Simulation summary

Calculations on orthorhombic SrAg$_{2}$ (Imma) (+3% (001) biaxial strain) with r2SCAN meta-GGA yield a density of states within about 0.2 eV of the Fermi level of 0.376 states/eV per atom.

With PBE+D3(BJ), we obtain for CaLuNH2 (P-6m2) a volume of 19.9 Å³/atom.

With DFT (PBE), we obtain for monoclinic Li$_{4}$RuIrO$_{6}$ (C2) (+0.8% (010) biaxial strain) a volume of 9.3 Å³/atom.

With revPBE, we obtain for tetragonal Cs$_{2}$SnClI$_{5}$ (I4mm) an energy of formation of -1.06 eV/atom.

With DFT (PBE), we obtain for half-Heusler YPtBi an energy of formation of -1.05 eV/atom.

With HSE06@PBE, we obtain for CaAl2Si2-type BaCd$_{2}$As$_{2}$ (P-3m1) a calculated band gap of 0.70 eV. In the lab, it shows a band gap of 0.4 eV (CaAl2Si2-type trigonal, ceramic, four-probe electrical resistivity versus temperature).

Calculations on orthorhombic ordered Ga$_{0.5}$Al$_{0.5}$Sb (Pmn2$_{1}$) with DFT (PBE) yield an energy of formation of -0.17 eV/atom.

With DFT (PBEsol), we obtain for tetragonal KCo$_{2}$SbAs (I4mm) (-0.75% axial strain in the [001] direction) a lattice constant a of 3.797 Å, a lattice constant c of 14.17 Å, a density of 5.750 g/cm³, a mean distance to the nearest neighbour of 2.522 Å, a shortest distance from Sb to its first shell of neighbours of 2.469 Å and a longest distance from Sb to its first shell of neighbours of 2.469 Å.

With MACE-MPA-0 (machine-learned potential), we obtain for tetragonal TaI$_{4}$ (P4/mcc) a volume of 45.5 Å³/atom.

Calculations on Ga3AlSbPAs2 (Pm) (+0.75% biaxial strain in the (001) plane) with DFT (PBEsol) yield an energy relative to the unstrained cell of 1.080 meV/atom and a mean in-plane stress, positive in tension of 1.074 GPa.

With EAM (force field), we obtain for tetragonal TaMo$_{2}$ (I4/mmm) a volume of 16.3 Å³/atom.

Calculations on hexagonal Ni$_{6}$Si$_{2}$Ge (P-6) with DFT (PBE) (remark: doubtful: it includes the strain energy of another functional's geometry) yield an energy of formation of -0.46 eV/atom.

Calculations on orthorhombic ordered Mo$_{0.75}$W$_{0.25}$Si$_{2}$ (Immm) with DFT (PBE) yield a density of states within about 0.4 eV of the Fermi level of 0.126 states/eV per atom.

Calculations on Cu4AlSi (P-6m2) with SevenNet-0 (machine-learned potential) yield a lowest optical phonon at the zone centre (negative if imaginary) of -41.33 cm⁻¹.

Calculations on YGa2 (P6/mmm) with revTPSS yield a density of states within about 0.2 eV of the Fermi level of 0.409 states/eV per atom and a mean Fermi velocity of 6.508 10⁵ m/s.

With DFT (PBEsol), we obtain for rhombohedral Gd$_{2}$SeP (R-3m) (+1.5% (0001) biaxial strain) a volume of 23.7 Å³/atom.